According to DFT (PBEsol), AlGaIn₂N₄ in #82 (shear strain of +4.5% between the [100] and [001] directions) has a calculated smallest direct gap of 0.811 eV.
In experiments on O3SnSr (Pnma), the volume is 13.13 Å³/atom (diffraction). According to rigid-ion Morse (force field), O₃SnSr in #74 has a volume of 13.4 Å³/atom.
At the PBE+U level, NbO₄V in #119 shows a net magnetic moment of 0.33 μB/atom.
According to PBE+D3(BJ), S₃SeZn₄ in #156 (remark: doubtful: it includes the strain energy of another functional's geometry) has a formation energy of -0.80 eV/atom.
When RbI (Fm-3m) is measured, the static permittivity is 4.55 (4.2 K). According to DFT (PBEsol), rock-salt RbI in Fm-3m has a static dielectric constant of 5.3.
According to MACE-MPA-0 (machine-learned potential), HfO₇Sr₃Ti in #107 has a volume of 14.2 Å³/atom.
At the DFT (PBE) level, Co3S4 in Fd-3m (+0.5% biaxial strain in the (001) plane) shows a density of states within about 0.4 eV of the Fermi level of 0.676 states/eV per atom, an energy relative to the unstrained cell of 0.353 meV/atom and a mean in-plane stress, positive in tension of 0.974 GPa.
At the SevenNet-0 (machine-learned potential) level, MgTe in F-43m shows a longitudinal speed of sound in a polycrystal of 3.742 km/s, a transverse speed of sound in a polycrystal of 1.807 km/s and an elastic Debye temperature of 185.7 K.
At the GFN1-xTB (tight binding) level, Ge₁₁Sn in #156 shows a volume of 25.0 Å³/atom.
According to PET-OMAD-S (machine-learned potential), cubic perovskite Cl₃CsGe has a formation energy of -1.39 eV/atom.
According to DFT (PBEsol), V6AlSb in Pm-3 has a density of states within about 0.2 eV of the Fermi level of 1.517 states/eV per atom.
According to r²SCAN+rVV10, WMoS2Te2 in Pm (remark: doubtful: it includes the strain energy of another functional's geometry) has a formation energy of -0.54 eV/atom.